Computed values

Q: What does WC give for cubic TiN (space group Fm3̄m) (in the unit cell of InN)?
A: The density of states within about 0.2 eV of the Fermi level is 0.643 states/eV per atom, the mean Fermi velocity is 5.080 10⁵ m/s, the shear modulus (Hill average) is 48.63 GPa, the Young's modulus (Hill average) is 109.8 GPa, the elastic constant C11 is 63.60 GPa and the elastic constant C12 is 42.14 GPa.
As measured, unstrained TiN (cubic, Fm-3m) has a shear modulus of 192 GPa and a Young's modulus of 370 GPa.

Q: What does RPBE give for cubic BaZrO₃ (space group Pm3̄m)?
A: The volume is 15 Å³/atom.
Experimentally, BaZrO3 (Pm-3m) has a volume of 14.73 Å³/atom (diffraction).

Q: What does PET-OMat-S (machine-learned potential) give for tetragonal Mn₃FeNi₄ (space group P4/mmm) (-2% (001) biaxial strain)?
A: The energy relative to the unstrained cell is 2.223 meV/atom and the mean in-plane stress, positive in tension is -1.421 GPa.

Q: What does r2SCAN meta-GGA give for orthorhombic ordered Ta₀.₅Nb₀.₅N (space group Imm2) (in the unit cell of TaWN₂)?
A: The mean distance to the nearest neighbour is 2.207 Å and the mean distance from the Nb site to its 6 nearest neighbours is 2.211 Å.

Q: What does SevenNet-l3i5 (machine-learned potential) give for tetragonal NbAs (space group I4₁md) (+3.6% [001] uniaxial strain, lateral dimensions fixed) (remark: without LO-TO splitting)?
A: The highest zone-center phonon is 230 cm-1.
In the lab, NbAs (I41md) shows a highest zone-centre phonon of 268 cm⁻¹ (at room temperature, by Raman spectroscopy, on a single crystal).

Q: What does MACE-MPA-0 (machine-learned potential) give for rutile FeF₂?
A: The volume is 13 Å³/atom.
Experiment gives it a volume of 12.16 Å³/atom (diffraction).

Task: estimate the HSE06 hybrid DFT result for rhombohedral K₃NaCrCl₆ (space group R3̄m).
Answer: largest spin moment on one atom 3.756 μB

Task: estimate the DFT (PBEsol) result for orthorhombic HfZrTi₂Si₄ (space group Pmmm).
Answer: volume 16 Å³/atom

Task: estimate the r2SCAN meta-GGA result for trigonal In₃GaTeSe₃ (space group P3m1) (uniaxial strain ∥ [0001]: +2%).
Answer: computed smallest direct gap 0.879 eV

Q: What does DFT (PBE) give for triclinic CdTaVO₆ (space group P1̄) (ordered P1̄ structure with 67% unlike-atom pairs) (remark: doubtful: it includes the strain energy of another functional's geometry)?
A: The energy relative to the Cm order is -8.813 meV/atom.

Task: estimate the MACE-MPA-0 (machine-learned potential) result for monoclinic CoPd₂Ni₃ (space group C2) (uniaxial strain ∥ [001]: -2%).
Answer: energy relative to the unstrained cell 2.560 meV/atom and uniaxial stress, positive in tension -2.519 GPa

Q: What does DFT (PBE) give for trigonal TiSiC₂ (space group P3m1) (remark: doubtful)?
A: The mean electronic relative permittivity is 14.61 and the long-wavelength refractive index (mean over directions) is 3.822.

Q: What does DFT (PBEsol) give for trigonal MgCd₂ZnS₄ (space group P3m1) (in the unit cell of MgCd₂ZnSe₄) (remark: without LO-TO splitting)?
A: The highest zone-center phonon is 306 cm-1.

Q: What does r2SCAN meta-GGA give for monoclinic ordered InP₀.₂As₀.₈ (space group Cm) (-1.5% (001) biaxial strain)?
A: The lattice constant a is 14.02 Å, the lattice constant b is 4.229 Å, the lattice constant c is 10.53 Å, the density is 5.471 g/cm³, the mean distance to the nearest neighbour is 2.595 Å and the shortest distance from As to its first shell of neighbours is 2.619 Å.

Q: What does DFT (PBE) give for tetragonal MoOsHgZn (space group P4mm) (external pressure of 8 GPa)?
A: The density of states within about 0.2 eV of the Fermi level is 0.722 states/eV per atom and the mean Fermi velocity is 4.584 10⁵ m/s.

Q: What does DFT (PBE) give for C (space group Fd-3m) (-1.5% biaxial strain in the (111) plane)?
A: The lowest optical phonon at the zone centre (negative if imaginary) is 1299 cm⁻¹, the mean electronic relative permittivity is 5.820, the long-wavelength refractive index (mean over directions) is 2.412 and the birefringence (extraordinary less ordinary index) is 0.039.
When unstrained C (Fd-3m) is measured, the electronic permittivity is 5.7. When unstrained C (diamond, Fd-3m) is measured, the refractive index is 2.42 (visible light). When unstrained C (graphite, P63/mmc) is measured, the size of the birefringence is 0.5 (single crystal).

Q: What does DFT (PBE) give for tetragonal SrRuO₃ (space group I4/mcm) (uniaxial strain ∥ [110]: +1%)?
A: The computed band gap is 0.0 eV.
Experimentally, unstrained SrRuO3 (Pnma) has a band gap of 0 eV (a metal, no gap).

Task: estimate the DFT (PBE) result for Al2PAs (space group Cm).
Answer: density 2.998 g/cm³, mean distance to the nearest neighbour 2.409 Å, lattice constant a 13.17 Å, lattice constant b 3.972 Å, lattice constant c 6.878 Å and β of the conventional cell 100.0 °

Q: What does DFT (PBEsol) give for orthorhombic In₂AlP₂Sb (space group Imm2) (-3% (001) biaxial strain)?
A: The longest distance from Al to its first shell of neighbours is 2.600 Å and the strain normal to the (001) plane is 3.196 %.

Task: estimate the HSEsol result for a free-standing 2D crystal of InSbSTe₂ (in the unit cell of BiSbSTe₂).
Answer: computed band gap 0.7 eV

Task: estimate the GLLB-SC result for orthorhombic CdSn₂O₅ (space group Cmcm) (-4.5% (001) biaxial strain).
Answer: computed band gap 2.5 eV

Task: estimate the HSE06 hybrid DFT result for trigonal ordered Mg₀.₅Zn₀.₅O (space group P3m1) (ordered P3m1 structure with 17% unlike-atom pairs) (remark: doubtful: it includes the strain energy of another functional's geometry).
Answer: energy relative to the P3m1 order with 33% unlike pairs 2.067 meV/atom

Task: estimate the DFT (PBEsol) result for Ag2Ni3 (space group R-3m).
Answer: formation energy 0.2 eV/atom

Task: estimate the DFT-LDA result for orthorhombic HfSnGe₂O₈ (space group Cmm2).
Answer: hole mass (harmonic mean over directions) 1.640 m_e